Simulation summary

TaS2, sheet / r²SCAN / unit-cell parameter a: 3.384 Å / thickness between the outermost atoms: 3.025 Å
NiRhAl4 (P4/mmm) / MACE-MPA-0 (machine-learned potential) / bulk modulus K: 105 GPa
SnSSe (C2/c), sheet, 3 layers / rVV10 / ionisation energy: 6.30 eV
SnGe4S3Te2 (R3m), (11-20) surface, 6.0 Å film / GGA-PBEsol / surface energy γ: 0.39 J m⁻²
HfPdSn (P63mc), Mo substituting for Hf, 1 in 12 / r²SCAN / substitutional energy: 2.83 eV
monoclinic silver carbonate, molybdenum atom occupying a silver lattice site, 1 in 12 / GGA-PBEsol (remark: doubtful: the moment doesn't fit the electron count, so bands are partly filled on this k-mesh) / calculated HOMO-LUMO gap: 0.000 eV
KFeTi2O6 (C2/c, monoclinic), sulfur atom occupying an oxygen lattice site (site 3 of 3), 1 in 24 / GGA-PBEsol (remark: not the ground state) / substitutional energy: 2.85 eV
HfNi6Sb (P4/mmm, tetragonal), tantalum atom occupying a hafnium lattice site, 1 in 4 / GGA-PBEsol / N(E) within ~0.4 eV of E_F: 0.564 states/eV per atom
Sc3Fe2Cu (P4/mmm, tetragonal) / r²SCAN / cell volume per atom: 15.7 Å³/atom
TaMo3S6Se2 (P-6m2, hexagonal), neutral sulfur-site vacancy (site 2 of 3), 48-atom cell / TM / N(E) within ~0.4 eV of E_F: 0.265 states/eV per atom
LaCu2O4 (I4_1/a, tetragonal), neutral oxygen-site vacancy, 28-atom cell / GGA-PBEsol / N(E) within ~0.4 eV of E_F: 0.398 states/eV per atom / degree of spin polarisation around E_F: 13.84 % / total spin moment per cell: 1.774 μ_B / largest local magnetic moment (spin contribution): 0.290 μ_B
RbAlS2 (Ama2, orthorhombic), (1 1 0) slab, 7.8 Å film / r²SCAN / ionisation energy: 5.52 eV
In2Al2PAs3 (Pmm2, orthorhombic), tin atom occupying an indium lattice site (next to 4 As), 1 in 8 / r2SCAN+rVV10 / calculated max. energy gap near E_F: 1.162 eV / calculated HOMO-LUMO gap: 0.000 eV
LiLuTe2 (R-3m, rhombohedral), (11-20) slab, 18.9 Å film / HSE / calculated bandgap: 1.78 eV
Cu3SnO4 (I4mm, tetragonal) / MACE-MPA-0 (machine-learned potential) (remark: doubtful: it includes the strain energy of another functional's geometry) / formation energy: -0.73 eV/atom
Cu2NiO3 (Pmmn, orthorhombic) / r²SCAN (remark: not the ground state) / magnetic moment: 0.42 μ_B/atom
Cs2US4 (I4/mmm, tetragonal), niobium atom occupying a uranium lattice site, 1 in 5 / HSE (remark: doubtful: the k-mesh, or the interpolation on it, may be too coarse) / calculated max. energy gap near E_F: 0.989 eV
SrHfO3 (strontium hafnate) (Cmcm, orthorhombic), rhenium atom occupying a strontium lattice site (8-fold site), 1 in 8 / r²SCAN / total spin moment per cell: 3 μ_B / largest local magnetic moment (spin contribution): 1.657 μ_B
KPbF2Br (Cmcm, orthorhombic), (1 0 0) slab, 5.9 Å film / GGA-PBEsol / surface energy γ: 0.31 J m⁻²
Be2MgZn5S8 (Amm2) / MACE-MPA-0 (machine-learned potential) / cell volume per atom: 18.9 Å³/atom
Al6BP7 (R3m) / r²SCAN / unit-cell parameter a: 3.790 Å / c lattice constant: 65.39 Å
MoRu3 (Cmcm) / r²SCAN / N(E) within ~0.4 eV of E_F: 0.947 states/eV per atom
RbH (Pm-3m), Ba substituting for Rb, 1 in 16 / HSE / calculated max. energy gap near E_F: 3.042 eV / calculated HOMO-LUMO gap: 0.000 eV; vs experiment: undoped RbH (Fm-3m): band gap = 4.91 eV (powder, optical transmission)
InGaAl8N10 (P4/m, tetragonal) / HSE / calculated bandgap: 4.19 eV
HgS (mercury sulfide) (Pmn2_1, orthorhombic), (1 0 0) slab, 9.6 Å film / r²SCAN / mean NN distance: 2.512 Å / slab thickness between the outermost nuclei: 8.449 Å / minimum nearest-neighbour distance: 2.489 Å
TiMo3, (010) film, about 9 Å thick ({110} on the underlying cubic axes), with Al for the outermost Ti / r²SCAN / WF: 4.62 eV
Si2Te (Cmcm, orthorhombic), two-dimensional (2D) nanosheet, 1 layer / HLE17 / ionisation energy: 5.39 eV
BaNi2Si (Pmmn, orthorhombic), (1 0 0) slab, 10.0 Å film / TM / N(E) within ~0.2 eV of E_F: 0.623 states/eV per atom
CeZn5 (P6/mmm), neutral H interstitial, 36-atom cell / GGA-PBEsol / maximum host-atom displacement Δr_max: 0.132 Å
SrCu2As2 (P4/nmm), (100) surface, 10.6 Å film / DFT-LDA / WF: 4.17 eV
Hf3TaRu2 (P4/mmm, tetragonal), sodium atom occupying a hafnium lattice site (13-fold site), 1 in 12 / r²SCAN / unit-cell parameter a: 3.215 Å / c lattice constant: 10.37 Å / mean dopant–neighbour distance over the 13 closest atoms: 3.024 Å / change in average atomic volume: -0.017 %
Hf2AsP (R-3m, rhombohedral) / GGA-PBEsol (remark: without LO-TO splitting) / highest optical phonon frequency at Γ: 372 cm-1